B20 MnSi [P213] | PBEsol | a-axis lattice constant 4.471 angstrom | ρ 6.170 g cm⁻³ | average nearest-neighbour interatomic distance 2.260 angstrom; vs expt.: a = 4.56 Å (B20, 298 K), density 5.9 g/cm³ (cubic)
α-beryllium iodide, +1.6% uniaxial strain along [001] | PBE+D3(BJ) | a-axis lattice constant 5.951 angstrom | b-axis length 11.19 angstrom | c lattice constant 6.072 angstrom | ρ 4.318 g cm⁻³ | average nearest-neighbour interatomic distance 2.422 angstrom | min. I–1NN distance 2.422 angstrom; vs expt.: BeI2 (Ibam): a = 6.025, b = 11.316, c = 6.035 Å (diffraction, on the paper's own axes); unstrained BeI2 (orthorhombic, Ibam): density 4.325 g/cm³ (298 K)
Mg5AgAuZn5 [Pm], -1% biaxial strain in the (010) plane | PBEsol | a-axis lattice constant 5.106 angstrom | b-axis length 3.041 angstrom | c lattice constant 13.55 angstrom | ρ 5.943 g cm⁻³ | average nearest-neighbour interatomic distance 2.751 angstrom | min. Zn–1NN distance 2.664 angstrom
GaAl3O6 [#146], -1% uniaxial strain along [0001] | PBE | a-axis lattice constant 4.882 angstrom | c lattice constant 13.11 angstrom | ρ 4.541 g cm⁻³ | average nearest-neighbour interatomic distance 1.884 angstrom | min. Al–1NN distance 1.877 angstrom | distance from Al to its farthest first-shell neighbor 1.998 angstrom
CSi3 [P3m1], -1.2% biaxial strain in the (0001) plane | r2SCAN | a-axis lattice constant 3.376 angstrom | c lattice constant 11.71 angstrom | ρ 2.764 g cm⁻³ | average nearest-neighbour interatomic distance 2.039 angstrom | min. C–1NN distance 1.906 angstrom | distance from C to its farthest first-shell neighbor 2.031 angstrom
HfTi4S3Se7 [#156], +1.2% biaxial strain in the (0001) plane | r2SCAN+D3(BJ) | a-axis lattice constant 3.588 angstrom | c lattice constant 29.62 angstrom | ρ 5.123 g cm⁻³ | average nearest-neighbour interatomic distance 2.528 angstrom | min. Ti–1NN distance 2.435 angstrom | distance from Ti to its farthest first-shell neighbor 2.584 angstrom
epsilon-AuSn2 | PBE | a-axis lattice constant 7.050 angstrom | b-axis length 7.161 angstrom | c lattice constant 12.13 angstrom | ρ 9.426 g cm⁻³ | average nearest-neighbour interatomic distance 2.792 angstrom | min. Au–1NN distance 2.790 angstrom; vs expt.: a = 6.898, b = 7.011, c = 11.773 Å (diffraction, on the paper's own axes), density 10.07 g/cm³ (ε, orthorhombic)
Co6AsP [#5], -1% biaxial strain in the (010) plane | PBEsol | a-axis lattice constant 12.32 angstrom | b-axis length 4.431 angstrom | c lattice constant 8.686 angstrom | ρ 8.854 g cm⁻³ | average nearest-neighbour interatomic distance 2.226 angstrom | min. As–1NN distance 2.253 angstrom
Ta2O5 [Cmmm], +0.8% uniaxial strain along [010] | PBEsol | a-axis lattice constant 3.831 angstrom | b-axis length 13.12 angstrom | c lattice constant 3.868 angstrom | ρ 7.549 g cm⁻³ | average nearest-neighbour interatomic distance 1.939 angstrom | min. O–1NN distance 1.910 angstrom; vs expt.: unstrained Ta2O5 (α, tetragonal): density 8.53 g/cm³ (X-ray)
NaMgBO3 [#15], -0.5% uniaxial strain along [100] | PBE | a-axis lattice constant 5.032 angstrom | b-axis length 8.890 angstrom | c lattice constant 5.583 angstrom | ρ 2.861 g cm⁻³ | average nearest-neighbour interatomic distance 1.692 angstrom | min. Mg–1NN distance 2.088 angstrom; vs expt.: NaMgBO3 (C2/c): a = 5.013, b = 8.801, c = 5.528 Å (295 K, powder X-ray diffraction, on the paper's own axes)
Ta4FeP [P4/mcc] | PBE | a-axis lattice constant 6.110 angstrom | c lattice constant 5.085 angstrom; vs expt.: a = 6.101, c = 5.006 Å (Nb4CoSi type, X-ray diffraction)
IrCoSi2 [#4] | PBE | a-axis lattice constant 4.599 angstrom | b-axis length 4.633 angstrom | c lattice constant 4.625 angstrom | ρ 10.36 g cm⁻³ | average nearest-neighbour interatomic distance 2.373 angstrom | β angle of the conventional unit cell 90.09 deg
Fe2CoPd [#123], -4.5% biaxial strain in the (001) plane | PBE | a-axis lattice constant 2.624 angstrom | c lattice constant 7.186 angstrom | ρ 9.301 g cm⁻³ | average nearest-neighbour interatomic distance 2.508 angstrom | min. Co–1NN distance 2.469 angstrom | distance from Co to its farthest first-shell neighbor 2.624 angstrom
TiSi2O6 [#21], at 2 GPa | PBEsol | a-axis lattice constant 5.125 angstrom | b-axis length 9.357 angstrom | c lattice constant 5.803 angstrom | ρ 2.387 g cm⁻³ | average nearest-neighbour interatomic distance 1.637 angstrom | min. Si–1NN distance 1.612 angstrom
InSn5 [F222], +2% biaxial strain in the (001) plane | PBE | a-axis lattice constant 3.292 angstrom | b-axis length 8.524 angstrom | c lattice constant 24.80 angstrom | ρ 6.761 g cm⁻³ | average nearest-neighbour interatomic distance 3.072 angstrom | min. In–1NN distance 3.083 angstrom
zinc metasilicate [#8] | PBEsol | a-axis lattice constant 11.96 angstrom | b-axis length 2.819 angstrom | c lattice constant 6.193 angstrom | ρ 4.709 g cm⁻³ | average nearest-neighbour interatomic distance 1.747 angstrom | β angle of the conventional unit cell 107.2 deg; vs expt.: ZnSiO3 (amorphous): density 3.86 g/cm³ (glass)
Ba2LaFe3O9 [#164], at 10 GPa | LDA | a-axis lattice constant 5.340 angstrom | c lattice constant 6.513 angstrom | ρ 7.484 g cm⁻³ | average nearest-neighbour interatomic distance 2.035 angstrom | min. O–1NN distance 1.880 angstrom | distance from O to its farthest first-shell neighbor 1.895 angstrom
SrZrO3 [Cmcm] | PBEsol | a-axis lattice constant 8.125 angstrom | b-axis length 8.224 angstrom | c lattice constant 8.188 angstrom | ρ 5.508 g cm⁻³ | average nearest-neighbour interatomic distance 2.182 angstrom | shortest interatomic distance involving Zr 2.083 angstrom; vs expt.: SrZrO3 (Pnma): density 5.52 g/cm³ (theoretical (X-ray) density, alternative report)
tin monoselenide, sheet | PBEsol | a-axis lattice constant 4.231 angstrom | b-axis length 4.234 angstrom | average nearest-neighbour interatomic distance 2.692 angstrom | thickness between the outermost atoms 2.712 angstrom | min. Se–1NN distance 2.692 angstrom | distance from Se to its farthest first-shell neighbor 3.019 angstrom
W2Mo2GeSi7 [P4mm], +1.2% biaxial strain in the (001) plane | r2SCAN | a-axis lattice constant 3.262 angstrom | c lattice constant 15.66 angstrom | ρ 8.260 g cm⁻³ | average nearest-neighbour interatomic distance 2.579 angstrom | min. Ge–1NN distance 2.622 angstrom | distance from Ge to its farthest first-shell neighbor 2.701 angstrom
TaNb2VC2 [Cm], +3.6% uniaxial strain along [100] | r2SCAN | a-axis lattice constant 11.44 angstrom | b-axis length 3.047 angstrom | c lattice constant 5.343 angstrom | ρ 9.089 g cm⁻³ | average nearest-neighbour interatomic distance 2.127 angstrom | min. Ta–1NN distance 2.159 angstrom
Ni4AgCuSn2 [#166] | PBE | a-axis lattice constant 4.301 angstrom | c lattice constant 21.22 angstrom | ρ 9.431 g cm⁻³ | average nearest-neighbour interatomic distance 2.573 angstrom | min. Sn–1NN distance 2.576 angstrom | distance from Sn to its farthest first-shell neighbor 3.051 angstrom
Hf3Zr3Al6C10 [#164] | PBEsol | a-axis lattice constant 3.324 angstrom | c lattice constant 27.39 angstrom | ρ 6.914 g cm⁻³ | average nearest-neighbour interatomic distance 2.131 angstrom
VMo4 [Fmmm] | PBE | a-axis lattice constant 3.132 angstrom | b-axis length 4.447 angstrom | c lattice constant 21.94 angstrom | ρ 9.452 g cm⁻³ | average nearest-neighbour interatomic distance 2.669 angstrom | min. Mo–1NN distance 2.635 angstrom